| crystal | space group | case | theory | remark | cell volume per atom [Å³/atom] | observed |
|---|---|---|---|---|---|---|
| SiO$_{2}$ | P6$_{2}$22, #180 | ε_[0001] = -0.5%, uniaxial | non-SCC DFTB (tight binding) | - | 13 | unstrained SiO2 (P6222): volume 13.23 Å³/atom (diffraction) |
| ScAlGa$_{6}$O$_{12}$ | P1, #1 | - | PET-MAD-S 1.6 (machine-learned potential) | - | 11 | - |
| Na2Si2O5 | P4/mmm | - | PBEsol | - | 10 | Na2Si2O5 (P21/c): volume 13.64 Å³/atom (diffraction) |
| 1T-TaSe$_{2}$ | - | -2% equibiaxial strain in (0001) | LDA | - | 20 | unstrained TaSe2 (P63/mmc): volume 21.58 Å³/atom (diffraction) |
| CoCuAl$_{2}$ | Cmme, #67 | +3% equibiaxial strain in (001) | EAM (force field) | doubtful: it relaxed to a cell whose proportions differ from the given one's by over 8% | 15 | - |
| KYMo$_{2}$O$_{6}$ | P$\bar{6}$m2, #187 | - | PBE | - | 13 | - |
| BiSb | P6$_{3}$/mmc, #194 | - | TPSS | - | 33 | - |
| WSe3 | P4/mbm | -0.75% biaxial strain in the (001) plane | GFN1-xTB (tight binding) | doubtful: it relaxed to a cell whose proportions differ from the given one's by over 8% | 33 | - |
| B20 MnSi | - | -1.5% equibiaxial strain in (001) | PBE | - | 11 | unstrained MnSi (P213): volume 11.82 Å³/atom (diffraction) |
| ordered Ga$_{0.5}$Al$_{0.5}$N | Pmn2$_{1}$, #31 | - | LDA | - | 11 | - |
| Mg$_{2}$ZnO$_{3}$ | P$\bar{3}$m1, #164 | -0.75% equibiaxial strain in (0001) | PET-OMat-S (machine-learned potential) | - | 10 | - |
| ordered In$_{0.5}$Ga$_{0.5}$N | P$\bar{4}$m2, #115 | ε_[100] = +2%, uniaxial | GFN1-xTB (tight binding) | - | 15 | - |
| Hf$_{2}$GeSiO$_{8}$ | Pmmm, #47 | - | PBE | - | 11 | - |
| WAl | Imma | - | PBE | - | 15 | - |
| TiO | P$\bar{6}$m2, #187 | - | PBEsol | - | 9 | TiO (Fm-3m): volume 9.11 Å³/atom (diffraction) |
| K$_{2}$Ni$_{2}$Ge$_{2}$O$_{7}$ | P$\bar{3}$1m, #162 | - | PBE+U | - | 12 | - |
| Mo$_{4}$S$_{4}$SeTe$_{3}$ | P3m1, #156 | -1% equibiaxial strain in (0001) | rev-vdW-DF2 | - | 20 | - |
| ordered Ga$_{0.75}$Al$_{0.25}$As | Cc, #9 | - | GFN1-xTB (tight binding) | - | 23 | - |
| 10H-ZnS | P6$_{3}$mc, #186 | ε_[11$\bar{2}$0] = -0.5%, uniaxial | Stillinger-Weber (force field) | - | 20 | unstrained ZnS (10-layer polytype, P63mc): volume 19.76 Å³/atom (diffraction) |
| Bi$_{2}$Te$_{2}$S | R$\bar{3}$m, #166 | - | PBE+D3(BJ) | - | 30 | volume 32.29 Å³/atom (diffraction) |
| Nd2Li3Ag | R-3m | +1% uniaxial strain along [0001] | PBEsol | - | 22 | - |
| CsCu2I3 | Cmcm | - | PBEsol | - | 33 | volume 34.94 Å³/atom (diffraction) |
| Ga-II | I$\bar{4}$3d, #220 | - | PET-OMat-S (machine-learned potential) | - | 19 | Ga (Cmcm): volume 18.68 Å³/atom (257 K, diffraction) |
| wurtzite ZnSe | P6$_{3}$mc, #186 | - | PBEsol | - | 22 | volume 22.39 Å³/atom (diffraction) |